r2SCAN meta-GGA run on Y2V2O7 (C2/m), substitutional chlorine impurity at the oxygen site (site 3 of 3), 1 in 21 finished: lattice constant a = 6.880 angstrom, b lattice parameter = 9.205 angstrom, c lattice constant = 5.172 angstrom, mean separation between the doped site and its nearest neighbour (NN) = 2.460 angstrom, volumetric strain based on volume per atom = 1.637 %
HSE06 hybrid DFT run on silver thiophosphate (Pmn21), substitutional tantalum impurity at the silver site (site 1 of 2), 1 in 12 finished: lattice constant a = 7.605 angstrom, b lattice parameter = 7.218 angstrom, c lattice constant = 6.661 angstrom, avg. dopant–NN distance (4 neighbors) = 2.307 angstrom, volumetric strain based on volume per atom = 3.937 %
r2SCAN meta-GGA run on Ba2RuN2 (I4/mmm) finished: lattice constant a = 4.164 angstrom, c lattice constant = 13.09 angstrom
rVV10 run on Sb4S2SeTe3 (P1), substitutional bromine impurity at the selenium site, 1 in 4 finished: lattice constant a = 4.244 angstrom, b lattice parameter = 7.370 angstrom, c lattice constant = 10.12 angstrom, avg. dopant–NN distance (6 neighbors) = 3.298 angstrom, volumetric strain based on volume per atom = 2.125 %
r2SCAN meta-GGA run on UFeC2 (P4/nmm) finished: lattice constant a = 3.518 angstrom, c lattice constant = 7.028 angstrom; vs experimental value: a = 3.524, c = 7.42 Å (tetragonal ScCoC2 type, powder XRD)
r2SCAN meta-GGA run on FePdNi3 (P-1) finished: lattice constant a = 4.411 angstrom, b lattice parameter = 5.170 angstrom, c lattice constant = 5.648 angstrom, density = 9.533 g/cc, mean nearest-neighbour distance = 2.466 angstrom, shortest nearest-neighbor distance = 2.433 angstrom
r2SCAN meta-GGA run on Ga3AlPAs3 (Pc) finished: lattice constant a = 6.895 angstrom, b lattice parameter = 6.894 angstrom, c lattice constant = 6.894 angstrom
HSE06 hybrid DFT run on Si2Se, substitutional sulfur impurity at the selenium site in a sheet, 1 in 16 finished: lattice constant a = 3.590 angstrom, b lattice parameter = 3.921 angstrom, out-of-plane distance between the outermost atoms = 7.003 angstrom, avg. dopant–NN distance (2 neighbors) = 2.177 angstrom, change in the in-plane area per atom = -0.274 %
r2SCAN meta-GGA run on In4AlP2As3 (P1) finished: lattice constant a = 4.196 angstrom, b lattice parameter = 5.935 angstrom, c lattice constant = 11.10 angstrom
r2SCAN meta-GGA run on BaGa2Ge2 (P-3m1) finished: lattice constant a = 4.299 angstrom, c lattice constant = 7.757 angstrom
r2SCAN meta-GGA run on Nb4AsP3 (Pmm2), substitutional molybdenum impurity at the niobium site (site 1 of 6), 1 in 16 finished: lattice constant a = 3.366 angstrom, b lattice parameter = 6.710 angstrom, c lattice constant = 11.50 angstrom, avg. dopant–NN distance (6 neighbors) = 2.519 angstrom, volumetric strain based on volume per atom = -0.697 %
r2SCAN meta-GGA run on In7GaP6Sb2 (Cm), substitutional mercury impurity at the indium site (site 4 of 5), 1 in 14 finished: lattice constant a = 8.507 angstrom, b lattice parameter = 8.429 angstrom, c lattice constant = 12.06 angstrom, avg. dopant–NN distance (4 neighbors) = 2.621 angstrom, volumetric strain based on volume per atom = -0.292 %